Hf2TiSSe5 in P3m1 | HSE06+D3(BJ) | theoretical bandgap energy 0.5 eV
chalcopyrite ZnGeP2 in I-42d, +1.2% biaxial strain in the (001) plane | LDA | theoretical bandgap energy 1.1 eV [lab value: unstrained ZnGeP2 (I-42d): band gap 2.0 eV (single crystal, absorption edge and electroreflectance)]
A-type La2O3, under uniaxial strain of +2% in the [1-100] direction | vdW-DF-cx | theoretical bandgap energy 3.7 eV [lab value: unstrained La2O3 (P-3m1): band gap 5.5 eV (optical edge)]
Lu2RuNi3 in R-3m | HSE06 | theoretical bandgap energy 0.0 eV
Ba3CoN2O in P4/mmm | HSE06 (remark: doubtful) | theoretical bandgap energy 1.2 eV
Ru4Zn3NiP4 in P-43m | HSEsol | theoretical bandgap energy 0.0 eV
ordered CaCuAs0.5Sb0.5 in P-6m2, biaxial ε∥ = +2.4%, (10-10) plane | r2SCAN | theoretical bandgap energy 0.0 eV
ordered Sn0.5Si0.5O2 in Cmmm, biaxial ε∥ = -3%, (001) plane | GLLB-SC | theoretical bandgap energy 5.3 eV
Rb2PdAsP in P21/m | DSH (remark: doubtful: the k-points may have missed a band edge, or a crossing of bands) | theoretical bandgap energy 2.1 eV
ordered BeZnTe0.5Se1.5 in Pm | HSE06 | theoretical bandgap energy 2.4 eV
SnSi6C in P3m1, pressurized to 10 GPa | mBEEF | theoretical bandgap energy 0.0 eV
CaMgSi in Pnma | revPBE0 | theoretical bandgap energy 0.9 eV [lab value: band gap 0.26 eV (photoemission)]
Ca3Ni2O5 in Immm | rVV10 | theoretical bandgap energy 0.0 eV
ZrCu2Hg in Fm-3m, constrained to the ZrCu2Zn lattice | HSE06 | theoretical bandgap energy 0.0 eV
CaZr2Ag2 in I4/mmm, constrained to the CaZr2Pt2 lattice | r2SCAN+SOC | theoretical bandgap energy 0.0 eV
TeP2O6F2 in P-3, biaxial ε∥ = -1%, (0001) plane | PBEsol | theoretical bandgap energy 4.0 eV